Calculated properties

compound; symmetry; case; functional; remark; result; measured
Ti5Ru4Cu; P4/m; -; r²SCAN; -; volume 14.4 Å³ per atom; -
Ag₉Al₂Sn; P4/mmm; Ga_Al, 1 in 4; MACE-MPA-0 (machine-learned potential); -; substitution energy 0.14 eV; -
Zn₂CdS₃(110) surface; Cmc2₁; 5.8 Å film; LDA; doubtful: it includes the strain energy of another functional's geometry; surface energy 0.60 J/m²; -
LiCaSb(001) surface; Pnma; 12.3 Å film; WC; -; electron affinity 1.27 eV; -
Ti₂NbB₄(010) surface; Immm; 8.1 Å film; LDA; -; work function 4.31 eV; -
Ag2Cu2In; R-3m; (10-11) surface, 5.0 Å film; PBEsol; -; surface energy 0.81 J/m²; -
Ir3CoSi2; Pmc21; -; HSE06; -; calculated band gap 0.00 eV; -
TaReSi; P6̄2m; -; MS1; -; calculated band gap 0.00 eV; TaReSi (Ima2): band gap = 0 eV (a metal, no gap)
In₃AlO₆; R3̄; Cd_Al (site 1 of 2), 1 in 4; optB88-vdW; -; "net spin moment of the cell 1 μB; largest spin moment on one atom 0.103 μB"; -
Rb2Cu2TiS4; P42/mcm; Cd substituting for Cu, 1 in 8; LDA; -; "calculated widest gap near the Fermi level 1.558 eV; calculated gap between filled and empty levels 0.000 eV"; undoped Rb2Cu2TiS4 (P42/mcm): optical gap = 2.19 eV (at an unstated temperature, from optical measurements)
RuZnSn₄; I4/mcm; -; r²SCAN; -; "lattice constant a 6.775 Å; lattice constant c 10.95 Å"; -
TiTe; P4/nmm; sheet, 4 layers; r²SCAN+D3(BJ); -; "mean distance to the nearest neighbour 2.804 Å; height between the outermost atoms 25.25 Å; mean spacing of the layers 7.051 Å"; -
La5Zn2Te; I4/mcm; neutral Zn-on-Te antisite, 32-atom cell; HISS; -; density of states within about 0.4 eV of the Fermi level 0.756 states/eV per atom; -
VMo3Ga2C2; P3m1; (11-20) surface, 7.5 Å film; LDA; -; work function 4.39 eV; -
BaInP; P4/nmm; neutral In_Ba, 24-atom cell; r²SCAN; doubtful: the average over energy may be far from the value at the Fermi level itself, and can even change the other way; density of states within about 0.4 eV of the Fermi level 0.263 states/eV per atom; -
Ca₃WN₃(0001) surface; P6₃/m; 5.0 Å film; LDA; -; work function 2.02 eV; -